{"formula": "Cs3TaS4", "sg": "I-43m", "xc": "r²SCAN+rVV10", "volume [Å^3/atom]": 36.2, "experimental value": "Cs3TaS4 (Pnma): volume = 35.46 Å³/atom (153 K, diffraction)"}
{"formula": "ArZrCl3", "sg": "P63/mmc", "xc": "r²SCAN+rVV10", "volume [Å^3/atom]": 27.9}
{"formula": "SrAu2GeS4", "sg": "I222", "xc": "DFT-PBE", "volume [Å^3/atom]": 25.6}
{"formula": "Li3Al2Nb3O12", "sg": "R-3", "xc": "DFT-r2SCAN", "volume [Å^3/atom]": 10.4}
{"formula": "LuHg3", "sg": "Cmcm", "xc": "DFT-r2SCAN", "volume [Å^3/atom]": 22.6}
{"formula": "Sr2GeSe4", "sg": "Ama2", "xc": "DFT-r2SCAN", "volume [Å^3/atom]": 29.4, "experimental value": "volume = 28.70 Å³/atom (diffraction)"}
{"formula": "NaPo", "sg": "P4/mmm", "xc": "r²SCAN+rVV10", "volume [Å^3/atom]": 29.9}
{"formula": "Cu2HgSe2", "sg": "P-4m2", "xc": "r²SCAN+rVV10", "volume [Å^3/atom]": 21.2}
{"formula": "Pb2TiO4", "sg": "Imm2", "xc": "r²SCAN+rVV10", "volume [Å^3/atom]": 15.4}
{"formula": "CaZnAsH", "sg": "P3m1", "xc": "DFT-r2SCAN", "volume [Å^3/atom]": 16.9}
{"formula": "K2Ga2O(BO3)2", "sg": "P321", "xc": "r²SCAN+rVV10", "volume [Å^3/atom]": 14.0, "experimental value": "volume = 14.15 Å³/atom (diffraction)"}
{"formula": "CaRhGe2", "sg": "Cmcm", "xc": "DFT-r2SCAN", "volume [Å^3/atom]": 19.8}